disilicon hexaiodide (space group No. 148)
functional: optPBE-vdW
volume: 44 Å³ per atom
experiment: volume = 40.90 Å³/atom (173 K, diffraction)

TaTiCo6 intermetallic (space group No. 107)
functional: PBEsol
formation energy: -0.2 eV per atom

PbZn3Se3Te (space group No. 44)
functional: B3PW91
computed band gap: 1.5 eV

lead zinc selenide PbZnSe2 (space group No. 123)
functional: N12-SX
density of states within about 0.2 eV of the Fermi level: 0.152 states/eV per atom
mean Fermi velocity: 8.450 10⁵ m/s

Ga4GeSb2Se (space group No. 121)
functional: TPSS
remark: doubtful: it includes the strain energy of another functional's geometry
formation energy: -0.2 eV per atom

NbSeSH (space group No. 160), uniaxial [11-20] strain of -3%
functional: PET-OMat-S+D3(BJ) (machine-learned potential)
energy relative to the unstrained cell: 9.467 meV/atom
uniaxial stress, positive in tension: -6.693 GPa

ordered Ga0.5Al0.5P0.625As0.375 (space group No. 25)
functional: PBEsol
volume: 21 Å³ per atom

PbPr2Sc2O7 (space group I4/mmm), at 4 GPa
functional: PET-OMat-S (machine-learned potential)
volume: 14 Å³ per atom

Pb2MgSi2O7 (space group No. 113)
functional: TM
formation energy: -2.4 eV per atom

AgCuInGaSe4 (space group No. 82), ε_biax = +2% in the (100) plane
functional: SOGGA
energy relative to the unstrained cell: 3.290 meV/atom
mean in-plane stress, positive in tension: 1.108 GPa

AgGaS2 (space group P3m1), on the lattice of AgAlS2
functional: HSE06
computed smallest direct gap: 2.158 eV
shear modulus (Hill average): 26.71 GPa
Young's modulus (Hill average): 72.93 GPa
elastic constant C11: 130.9 GPa
elastic constant C12: 68.23 GPa
elastic constant C13: 55.94 GPa
experiment: unstrained AgGaS2 (I-42d): band gap = 2.7 eV, shear modulus = 19 GPa, Young's modulus = 52 GPa

chromium gallium phosphide Cr6GaP (space group No. 200)
functional: HSEsol
remark: without LO-TO splitting
highest zone-center phonon: 389 cm⁻¹